rev-vdW-DF2 gives VTe2 (R3m) (at 0.5 GPa) a volume of 24.6 Å³ per atom. When VTe2 (C2/m) at ambient pressure is measured, the volume is 24.47 Å³/atom (diffraction).